Relaxed structures from a DFT study of interstitial Ni in Ge (Fd-3m)

They can include metastable forms and reference structures, such as a clean host or a free molecule. Learned potentials proposed many of the starting structures, and made any amorphous part.

A periodic cell (Ge54Ni, charge +2, net moment 2 μB), relaxed in HSE06 with forces of up to 0.15 eV/Å left:
55
Lattice="8.5147 -8.5147 0 8.5147 0 8.5147 0 -8.5147 8.5147" pbc="T T T"
Ge 7.792 -6.392 2.121
Ge 4.964 -3.553 2.128
Ge 2.124 -0.725 2.121
Ge 9.237 -10.641 3.558
Ge 6.389 -7.792 3.558
Ge 3.55 -4.965 3.551
Ge 7.83 -9.2 4.953
Ge 4.96 -6.385 4.967
Ge 10.651 -6.381 4.968
Ge 2.131 -3.555 4.966
Ge 7.793 -3.552 4.958
Ge 4.964 -0.723 4.957
Ge 9.217 -13.473 6.377
Ge 6.444 -10.588 6.408
Ge 12.06 -10.645 6.375
Ge 3.556 -7.812 6.379
Ge 9.233 -7.797 6.394
Ge 6.386 -4.971 6.374
Ge 7.811 -12.073 7.817
Ge 4.958 -9.22 7.816
Ge 10.674 -9.207 7.797
Ge 2.07 -6.444 7.786
Ge 7.825 -6.358 7.796
Ge 13.484 -6.388 7.819
Ge 4.978 -3.54 7.781
Ge 10.642 -3.546 7.82
Ge 7.796 -0.721 7.8
Ge 12.047 -13.508 9.119
Ge 9.199 -16.346 9.24
Ge 6.383 -13.477 9.227
Ge 14.892 -10.652 9.226
Ge 3.554 -10.647 9.227
Ge 9.225 -10.601 9.188
Ge 6.434 -7.809 9.185
Ge 12.065 -7.795 9.237
Ge 9.236 -4.966 9.236
Ge 10.57 -12.079 10.634
Ge 13.506 -9.201 10.638
Ge 4.952 -6.466 10.625
Ge 7.83 -3.525 10.636
Ge 7.806 -9.227 10.659
Ge 10.648 -6.383 10.655
Ni 12.767 -12.772 11.358
Ge 12.038 -16.346 12.07
Ge 9.198 -13.507 12.073
Ge 14.972 -13.469 12.073
Ge 6.381 -10.65 12.054
Ge 12.077 -10.565 12.083
Ge 9.222 -7.805 12.05
Ge 10.595 -9.223 13.524
Ge 7.803 -6.431 13.521
Ge 13.497 -12.04 13.59
Ge 14.87 -16.34 14.911
Ge 12.05 -13.492 14.928
Ge 9.204 -10.675 14.912

A periodic cell (Ge54Ni, charge +2), relaxed in HSE06:
55
Lattice="8.5147 -8.5147 0 8.5147 0 8.5147 0 -8.5147 8.5147" pbc="T T T"
Ge 7.792 -6.385 2.129
Ge 4.963 -3.552 2.131
Ge 2.129 -0.724 2.128
Ge 3.551 -4.965 3.549
Ge 9.237 -10.647 3.55
Ge 6.384 -7.794 3.551
Ge 7.819 -9.213 4.948
Ge 4.96 -6.382 4.968
Ge 10.652 -6.379 4.963
Ge 2.134 -3.555 4.968
Ge 7.788 -3.548 4.964
Ge 4.966 -0.728 4.964
Ge 9.236 -13.474 6.394
Ge 6.405 -10.629 6.357
Ge 12.059 -10.644 6.374
Ge 3.558 -7.794 6.395
Ge 9.23 -7.802 6.375
Ge 6.388 -4.973 6.371
Ge 7.792 -12.073 7.8
Ge 4.956 -9.238 7.799
Ge 10.671 -9.203 7.794
Ge 2.109 -6.403 7.837
Ge 7.83 -6.36 7.792
Ge 13.484 -6.388 7.82
Ge 4.984 -3.535 7.783
Ge 10.64 -3.545 7.823
Ge 7.798 -0.715 7.818
Ge 9.21 -16.334 9.245
Ge 6.38 -13.477 9.226
Ge 12.084 -13.472 9.166
Ge 3.553 -10.65 9.226
Ge 14.892 -10.653 9.231
Ge 9.219 -10.618 9.158
Ge 6.419 -7.817 9.153
Ge 12.062 -7.79 9.23
Ge 9.24 -4.969 9.23
Ge 13.496 -9.196 10.632
Ge 7.834 -3.536 10.632
Ge 10.56 -12.022 10.69
Ge 7.804 -9.227 10.658
Ge 5.004 -6.475 10.681
Ge 10.648 -6.382 10.656
Ni 12.771 -12.773 11.356
Ge 14.983 -13.525 12.019
Ge 12.024 -10.557 12.027
Ge 12.047 -16.351 12.076
Ge 9.194 -13.496 12.077
Ge 6.38 -10.65 12.053
Ge 9.224 -7.805 12.051
Ge 13.46 -12.075 13.543
Ge 10.61 -9.215 13.556
Ge 7.81 -6.414 13.551
Ge 14.872 -16.344 14.915
Ge 12.044 -13.497 14.926
Ge 9.199 -10.672 14.917

A periodic cell (Ge54Ni, charge +2), relaxed in DD-RSH-CAM with forces of up to 0.12 eV/Å left:
55
Lattice="8.5147 -8.5147 0 8.5147 0 8.5147 0 -8.5147 8.5147" pbc="T T T"
Ge 7.793 -6.388 2.125
Ge 4.962 -3.554 2.127
Ge 2.126 -0.723 2.126
Ge 9.236 -10.644 3.554
Ge 6.388 -7.793 3.553
Ge 3.552 -4.963 3.552
Ge 7.821 -9.21 4.95
Ge 4.962 -6.383 4.964
Ge 10.646 -6.384 4.965
Ge 2.134 -3.554 4.966
Ge 7.785 -3.548 4.962
Ge 4.966 -0.731 4.963
Ge 9.237 -13.47 6.393
Ge 6.409 -10.623 6.362
Ge 12.056 -10.644 6.377
Ge 3.561 -7.793 6.393
Ge 9.227 -7.803 6.384
Ge 6.386 -4.974 6.374
Ge 7.791 -12.077 7.801
Ge 4.952 -9.239 7.8
Ge 10.672 -9.203 7.796
Ge 2.104 -6.409 7.83
Ge 7.827 -6.358 7.795
Ge 13.488 -6.389 7.818
Ge 4.985 -3.533 7.784
Ge 10.642 -3.543 7.82
Ge 7.802 -0.715 7.809
Ge 9.208 -16.337 9.243
Ge 6.381 -13.478 9.228
Ge 12.074 -13.472 9.156
Ge 3.552 -10.649 9.23
Ge 9.216 -10.618 9.157
Ge 14.898 -10.648 9.228
Ge 6.413 -7.814 9.156
Ge 12.062 -7.786 9.231
Ge 9.243 -4.97 9.232
Ge 13.501 -9.193 10.629
Ge 7.837 -3.532 10.629
Ge 10.565 -12.04 10.676
Ge 7.803 -9.226 10.656
Ge 4.985 -6.464 10.675
Ge 10.65 -6.382 10.658
Ni 12.768 -12.768 11.365
Ge 14.978 -13.508 12.029
Ge 12.041 -10.567 12.031
Ge 12.043 -16.353 12.08
Ge 9.192 -13.5 12.079
Ge 6.379 -10.65 12.051
Ge 9.225 -7.807 12.053
Ge 13.469 -12.077 13.554
Ge 10.616 -9.219 13.552
Ge 7.811 -6.414 13.552
Ge 14.871 -16.345 14.913
Ge 12.043 -13.501 14.927
Ge 9.202 -10.674 14.913

A periodic cell (Ge54Ni, charge +2), relaxed in DD-RSH-CAM:
55
Lattice="8.5147 -8.5147 0 8.5147 0 8.5147 0 -8.5147 8.5147" pbc="T T T"
Ge 7.794 -6.384 2.128
Ge 4.964 -3.552 2.13
Ge 2.129 -0.723 2.128
Ge 3.55 -4.966 3.549
Ge 9.235 -10.648 3.551
Ge 6.384 -7.794 3.55
Ge 7.829 -9.202 4.947
Ge 10.665 -6.365 4.941
Ge 4.965 -6.381 4.968
Ge 2.136 -3.551 4.969
Ge 7.79 -3.546 4.965
Ge 4.968 -0.726 4.965
Ge 9.238 -13.471 6.394
Ge 6.428 -10.604 6.378
Ge 12.062 -10.646 6.38
Ge 3.559 -7.791 6.396
Ge 9.247 -7.784 6.36
Ge 6.386 -4.968 6.377
Ge 7.791 -12.076 7.8
Ge 4.954 -9.241 7.798
Ge 10.667 -9.196 7.784
Ge 2.086 -6.427 7.816
Ge 7.836 -6.363 7.782
Ge 13.481 -6.386 7.814
Ge 4.975 -3.544 7.792
Ge 10.642 -3.549 7.817
Ge 7.782 -0.733 7.833
Ge 6.437 -7.833 9.148
Ge 9.2 -16.345 9.246
Ge 6.378 -13.481 9.225
Ge 12.05 -13.498 9.154
Ge 3.549 -10.652 9.226
Ge 9.202 -10.598 9.151
Ge 12.061 -7.792 9.229
Ge 9.238 -4.971 9.229
Ge 14.878 -10.667 9.252
Ge 10.537 -12.006 10.637
Ge 7.807 -9.227 10.645
Ge 13.483 -9.201 10.646
Ge 5.025 -6.503 10.63
Ge 7.829 -3.549 10.645
Ge 10.646 -6.385 10.659
Ni 12.77 -12.773 11.362
Ge 12.061 -16.346 12.063
Ge 9.2 -13.483 12.064
Ge 15.006 -13.542 12.069
Ge 6.383 -10.647 12.05
Ge 12.002 -10.53 12.077
Ge 9.222 -7.806 12.063
Ge 13.494 -12.049 13.557
Ge 10.592 -9.199 13.56
Ge 7.826 -6.433 13.557
Ge 14.876 -16.351 14.925
Ge 12.053 -13.489 14.918
Ge 9.193 -10.669 14.926

A periodic cell (Ge54Ni, charge +1, net moment 1 μB), relaxed in DD-RSH-CAM:
55
Lattice="8.5147 -8.5147 0 8.5147 0 8.5147 0 -8.5147 8.5147" pbc="T T T"
Ge 7.795 -6.385 2.122
Ge 4.965 -3.55 2.124
Ge 2.129 -0.721 2.123
Ge 9.233 -10.648 3.557
Ge 6.384 -7.796 3.556
Ge 3.549 -4.967 3.556
Ge 7.83 -9.2 4.943
Ge 10.666 -6.363 4.936
Ge 4.965 -6.383 4.964
Ge 2.133 -3.551 4.964
Ge 7.794 -3.548 4.957
Ge 4.966 -0.722 4.958
Ge 9.232 -13.475 6.399
Ge 6.432 -10.6 6.392
Ge 12.064 -10.646 6.386
Ge 3.555 -7.797 6.4
Ge 9.249 -7.782 6.367
Ge 6.385 -4.965 6.385
Ge 7.796 -12.071 7.795
Ge 4.958 -9.235 7.794
Ge 10.667 -9.197 7.776
Ge 2.083 -6.431 7.802
Ge 7.834 -6.364 7.775
Ge 13.479 -6.387 7.808
Ge 10.643 -3.552 7.809
Ge 4.97 -3.547 7.786
Ge 7.78 -0.735 7.826
Ge 6.381 -13.481 9.23
Ge 12.043 -13.504 9.16
Ge 3.549 -10.649 9.23
Ge 9.205 -10.596 9.164
Ge 6.437 -7.828 9.162
Ge 12.062 -7.796 9.236
Ge 9.235 -4.97 9.237
Ge 9.199 -16.346 9.25
Ge 14.877 -10.669 9.257
Ge 10.541 -12.012 10.622
Ge 7.807 -9.224 10.637
Ge 13.482 -9.206 10.64
Ge 5.018 -6.495 10.618
Ge 10.643 -6.388 10.65
Ge 7.824 -3.55 10.64
Ni 12.769 -12.774 11.362
Ge 12.061 -16.341 12.068
Ge 9.204 -13.482 12.068
Ge 15.002 -13.536 12.085
Ge 6.385 -10.644 12.059
Ge 12.01 -10.538 12.089
Ge 9.221 -7.808 12.072
Ge 10.592 -9.205 13.546
Ge 7.823 -6.436 13.544
Ge 13.501 -12.043 13.552
Ge 14.877 -16.35 14.932
Ge 12.058 -13.486 14.923
Ge 9.195 -10.668 14.933

A periodic cell (Ge54Ni), relaxed in DD-RSH-CAM with forces of up to 0.11 eV/Å left:
55
Lattice="8.5147 -8.5147 0 8.5147 0 8.5147 0 -8.5147 8.5147" pbc="T T T"
Ge 7.822 -6.402 2.129
Ge 4.981 -3.56 2.121
Ge 2.137 -0.718 2.116
Ge 9.245 -10.656 3.551
Ge 6.424 -7.816 3.578
Ge 3.571 -4.981 3.555
Ge 7.831 -9.249 4.978
Ge 4.987 -6.4 4.969
Ge 10.665 -6.41 4.976
Ge 2.149 -3.557 4.955
Ge 7.818 -3.565 4.969
Ge 4.977 -0.725 4.956
Ge 9.227 -13.483 6.373
Ge 6.392 -10.66 6.394
Ge 12.085 -10.663 6.382
Ge 3.554 -7.817 6.38
Ge 9.255 -7.835 6.409
Ge 6.425 -5.004 6.401
Ge 7.81 -12.076 7.796
Ge 10.676 -9.255 7.822
Ge 4.97 -9.237 7.793
Ge 2.122 -6.398 7.774
Ge 7.834 -6.417 7.821
Ge 13.496 -6.39 7.796
Ge 4.997 -3.571 7.759
Ge 10.653 -3.55 7.79
Ge 7.817 -0.701 7.777
Ge 9.232 -16.325 9.221
Ge 6.403 -13.498 9.232
Ge 12.064 -13.544 9.222
Ge 3.558 -10.655 9.227
Ge 9.22 -10.663 9.227
Ge 14.964 -10.64 9.225
Ge 6.39 -7.829 9.23
Ge 12.084 -7.797 9.228
Ge 9.247 -4.971 9.227
Ni 12.748 -11.327 9.925
Ge 10.602 -12.095 10.64
Ge 7.807 -9.245 10.633
Ge 13.512 -9.179 10.645
Ge 4.976 -6.415 10.637
Ge 10.664 -6.385 10.632
Ge 7.834 -3.556 10.636
Ge 14.897 -13.477 12.047
Ge 9.224 -7.802 12.039
Ge 12.073 -16.338 12.066
Ge 9.235 -13.514 12.09
Ge 6.399 -10.662 12.071
Ge 12.063 -10.648 12.108
Ge 13.487 -12.069 13.484
Ge 10.633 -9.213 13.46
Ge 7.806 -6.384 13.454
Ge 14.906 -16.319 14.888
Ge 12.077 -13.489 14.908
Ge 9.235 -10.646 14.893

A periodic cell (Ge54Ni, net moment 2 μB), relaxed in DD-RSH-CAM:
55
Lattice="8.5147 -8.5147 0 8.5147 0 8.5147 0 -8.5147 8.5147" pbc="T T T"
Ge 7.817 -6.398 2.11
Ge 4.981 -3.56 2.119
Ge 2.143 -0.721 2.128
Ge 9.24 -10.659 3.555
Ge 6.46 -7.791 3.611
Ge 3.564 -4.979 3.551
Ge 7.848 -9.251 4.993
Ge 4.976 -6.397 4.961
Ge 10.67 -6.43 4.992
Ge 2.148 -3.555 4.955
Ge 7.816 -3.554 4.96
Ge 4.977 -0.725 4.954
Ge 9.211 -13.479 6.358
Ge 6.394 -10.659 6.394
Ge 12.093 -10.669 6.387
Ge 9.272 -7.853 6.439
Ge 3.565 -7.818 6.386
Ge 6.457 -5.036 6.379
Ge 2.086 -6.423 7.741
Ge 5.019 -3.596 7.701
Ge 7.844 -0.665 7.74
Ge 7.815 -12.071 7.793
Ge 10.697 -9.279 7.844
Ge 4.977 -9.236 7.798
Ge 7.85 -6.431 7.809
Ge 13.489 -6.397 7.792
Ge 10.655 -3.557 7.798
Ge 9.239 -16.331 9.237
Ge 12.033 -13.581 9.186
Ge 6.398 -13.493 9.22
Ge 3.559 -10.654 9.23
Ge 15.001 -10.609 9.186
Ge 6.398 -7.823 9.232
Ge 9.243 -4.979 9.233
Ge 9.218 -10.669 9.254
Ge 12.087 -7.8 9.253
Ni 12.757 -11.336 9.919
Ge 7.808 -9.235 10.63
Ge 4.969 -6.412 10.612
Ge 10.656 -6.389 10.631
Ge 7.833 -3.547 10.612
Ge 10.564 -12.124 10.678
Ge 13.542 -9.143 10.678
Ge 14.876 -13.455 12.025
Ge 12.081 -16.332 12.071
Ge 9.21 -13.554 12.126
Ge 6.4 -10.657 12.066
Ge 9.205 -7.784 12.051
Ge 12.038 -10.62 12.162
Ge 7.785 -6.363 13.43
Ge 13.478 -12.061 13.48
Ge 10.601 -9.182 13.484
Ge 14.9 -16.303 14.873
Ge 12.077 -13.491 14.91
Ge 9.239 -10.661 14.902

A periodic cell (Ge54Ni, charge +4), relaxed in DD-RSH-CAM with forces of up to 0.12 eV/Å left:
55
Lattice="8.5147 -8.5147 0 8.5147 0 8.5147 0 -8.5147 8.5147" pbc="T T T"
Ge 7.811 -6.39 2.118
Ge 4.959 -3.54 2.134
Ge 2.069 -0.736 2.107
Ge 9.216 -10.656 3.544
Ge 6.397 -7.789 3.524
Ge 3.564 -4.969 3.531
Ge 7.8 -9.215 4.955
Ge 4.98 -6.379 4.968
Ge 10.531 -6.365 4.964
Ge 2.14 -3.549 4.953
Ge 7.815 -3.538 4.973
Ge 4.975 -0.788 4.952
Ge 9.25 -13.465 6.371
Ge 12.052 -10.668 6.379
Ge 6.402 -10.612 6.375
Ge 3.564 -7.793 6.359
Ge 9.204 -7.829 6.385
Ge 6.401 -4.967 6.354
Ge 7.845 -12.03 7.782
Ge 4.976 -9.21 7.802
Ge 10.662 -9.216 7.801
Ge 2.156 -6.376 7.792
Ge 7.804 -6.373 7.803
Ge 4.985 -3.546 7.793
Ge 10.595 -3.524 7.849
Ge 7.825 -0.736 7.837
Ge 13.484 -6.361 7.904
Ge 9.237 -16.285 9.184
Ge 12.08 -13.474 9.186
Ge 6.443 -13.405 9.218
Ge 3.572 -10.621 9.209
Ge 9.245 -10.628 9.208
Ge 14.893 -10.65 9.21
Ge 6.403 -7.804 9.19
Ge 12.056 -7.826 9.238
Ge 9.22 -4.994 9.224
Ge 10.697 -12.038 10.621
Ge 7.841 -9.192 10.626
Ge 5.012 -6.356 10.602
Ge 7.811 -3.541 10.635
Ge 13.505 -9.217 10.652
Ge 10.662 -6.379 10.654
Ge 12.075 -16.315 11.932
Ge 14.913 -13.474 12.04
Ge 9.229 -13.419 11.994
Ge 6.447 -10.647 11.996
Ge 12.075 -10.62 12.041
Ge 9.249 -7.799 12.047
Ge 13.533 -12.017 13.461
Ge 10.671 -9.215 13.485
Ge 7.859 -6.348 13.454
Ni 12.752 -15.574 14.179
Ge 15.003 -16.307 14.868
Ge 12.075 -13.341 14.895
Ge 9.235 -10.624 14.866

A periodic cell (Ge54Ni, charge +4, net moment 2 μB), relaxed in DD-RSH-CAM:
55
Lattice="8.5147 -8.5147 0 8.5147 0 8.5147 0 -8.5147 8.5147" pbc="T T T"
Ge 7.817 -6.392 2.133
Ge 4.964 -3.538 2.127
Ge 2.048 -0.778 2.089
Ge 6.39 -7.789 3.531
Ge 3.567 -4.962 3.528
Ge 9.196 -10.669 3.553
Ge 10.517 -6.33 4.929
Ge 5.021 -0.831 4.909
Ge 7.802 -9.215 4.955
Ge 4.978 -6.378 4.962
Ge 2.143 -3.553 4.951
Ge 7.82 -3.541 4.972
Ge 9.254 -13.468 6.37
Ge 12.067 -10.66 6.361
Ge 6.398 -10.615 6.375
Ge 3.564 -7.791 6.363
Ge 9.205 -7.807 6.373
Ge 6.393 -4.961 6.351
Ge 7.86 -12.012 7.772
Ge 4.974 -9.206 7.799
Ge 10.689 -9.189 7.774
Ge 2.152 -6.378 7.794
Ge 7.802 -6.372 7.795
Ge 4.985 -3.552 7.791
Ge 13.535 -6.309 7.931
Ge 10.568 -3.505 7.88
Ge 7.837 -0.768 7.875
Ge 9.235 -16.285 9.191
Ge 12.075 -13.473 9.189
Ge 6.489 -13.386 9.236
Ge 14.877 -10.665 9.23
Ge 3.57 -10.626 9.199
Ge 9.267 -10.603 9.182
Ge 6.397 -7.798 9.191
Ge 12.073 -7.793 9.222
Ge 9.198 -4.99 9.235
Ge 10.696 -12.016 10.608
Ge 7.857 -9.178 10.608
Ge 4.984 -6.374 10.619
Ge 13.498 -9.211 10.651
Ge 10.66 -6.371 10.651
Ge 7.788 -3.564 10.658
Ge 12.039 -16.377 11.908
Ge 9.215 -13.394 11.96
Ge 6.484 -10.66 11.963
Ge 12.072 -10.616 12.049
Ge 9.255 -7.797 12.046
Ge 14.885 -13.495 12.066
Ge 13.507 -12.022 13.478
Ge 10.663 -9.207 13.489
Ge 7.849 -6.363 13.471
Ni 12.768 -15.591 14.177
Ge 15.042 -16.351 14.908
Ge 12.037 -13.329 14.935
Ge 9.233 -10.625 14.867

A periodic cell (Ge54Ni, charge +3, net moment 1 μB), relaxed in DD-RSH-CAM:
55
Lattice="8.5147 -8.5147 0 8.5147 0 8.5147 0 -8.5147 8.5147" pbc="T T T"
Ge 7.813 -6.389 2.125
Ge 4.965 -3.541 2.123
Ge 2.076 -0.759 2.104
Ge 9.204 -10.664 3.549
Ge 6.391 -7.793 3.53
Ge 3.561 -4.962 3.53
Ge 10.554 -6.319 4.939
Ge 5.032 -0.801 4.93
Ge 7.806 -9.211 4.954
Ge 4.976 -6.377 4.956
Ge 2.141 -3.547 4.954
Ge 7.816 -3.538 4.97
Ge 9.249 -13.47 6.371
Ge 12.075 -10.654 6.361
Ge 6.399 -10.619 6.371
Ge 3.564 -7.789 6.37
Ge 9.214 -7.793 6.362
Ge 6.392 -4.961 6.355
Ge 7.851 -12.018 7.776
Ge 4.979 -9.204 7.795
Ge 10.683 -9.185 7.768
Ge 2.149 -6.374 7.795
Ge 7.8 -6.374 7.791
Ge 4.979 -3.553 7.79
Ge 13.537 -6.326 7.898
Ge 10.594 -3.514 7.877
Ge 7.835 -0.755 7.874
Ge 9.242 -16.293 9.199
Ge 12.073 -13.47 9.199
Ge 6.464 -13.408 9.221
Ge 14.883 -10.667 9.227
Ge 3.575 -10.625 9.201
Ge 9.267 -10.603 9.18
Ge 6.398 -7.795 9.199
Ge 12.079 -7.788 9.212
Ge 9.2 -4.985 9.228
Ge 10.687 -12.014 10.613
Ge 7.855 -9.182 10.612
Ge 13.497 -9.211 10.641
Ge 4.976 -6.378 10.628
Ge 10.657 -6.371 10.642
Ge 7.788 -3.563 10.66
Ge 12.033 -16.356 11.942
Ge 9.219 -13.411 11.965
Ge 6.461 -10.653 11.962
Ge 12.076 -10.614 12.05
Ge 9.255 -7.792 12.05
Ge 14.887 -13.496 12.072
Ge 13.495 -12.028 13.479
Ge 10.663 -9.205 13.485
Ge 7.841 -6.373 13.479
Ni 12.78 -15.6 14.18
Ge 15.014 -16.363 14.9
Ge 12.023 -13.365 14.909
Ge 9.238 -10.628 14.87

A periodic cell (Ge54Ni, charge +2, net moment 2 μB), relaxed in DD-RSH-CAM:
55
Lattice="8.5147 -8.5147 0 8.5147 0 8.5147 0 -8.5147 8.5147" pbc="T T T"
Ge 7.793 -6.388 2.125
Ge 4.963 -3.552 2.127
Ge 2.128 -0.722 2.126
Ge 9.236 -10.645 3.554
Ge 6.386 -7.795 3.553
Ge 3.55 -4.965 3.552
Ge 7.84 -9.191 4.947
Ge 10.672 -6.357 4.939
Ge 4.964 -6.382 4.966
Ge 2.134 -3.551 4.967
Ge 7.788 -3.55 4.96
Ge 4.965 -0.727 4.961
Ge 9.223 -13.472 6.38
Ge 6.457 -10.574 6.415
Ge 12.06 -10.646 6.382
Ge 3.558 -7.807 6.38
Ge 9.255 -7.775 6.363
Ge 6.383 -4.97 6.381
Ge 7.806 -12.075 7.814
Ge 4.956 -9.225 7.814
Ge 10.674 -9.189 7.781
Ge 2.057 -6.457 7.78
Ge 7.841 -6.356 7.781
Ge 13.483 -6.386 7.812
Ge 4.958 -3.557 7.798
Ge 10.645 -3.548 7.813
Ge 7.773 -0.743 7.831
Ge 12.009 -13.539 9.121
Ge 9.189 -16.356 9.246
Ge 6.379 -13.482 9.227
Ge 3.549 -10.65 9.228
Ge 9.211 -10.583 9.156
Ge 6.449 -7.82 9.155
Ge 12.064 -7.791 9.233
Ge 9.24 -4.967 9.234
Ge 14.871 -10.675 9.255
Ge 10.547 -12.022 10.611
Ge 5.008 -6.483 10.608
Ge 7.803 -9.227 10.653
Ge 13.481 -9.206 10.65
Ge 10.649 -6.383 10.655
Ge 7.826 -3.55 10.651
Ni 12.768 -12.773 11.358
Ge 12.063 -16.341 12.058
Ge 9.203 -13.482 12.057
Ge 14.995 -13.526 12.097
Ge 6.38 -10.65 12.053
Ge 12.02 -10.548 12.1
Ge 9.225 -7.805 12.056
Ge 13.535 -12.008 13.588
Ge 10.58 -9.212 13.554
Ge 7.817 -6.448 13.552
Ge 14.87 -16.358 14.927
Ge 12.07 -13.475 14.91
Ge 9.187 -10.677 14.928
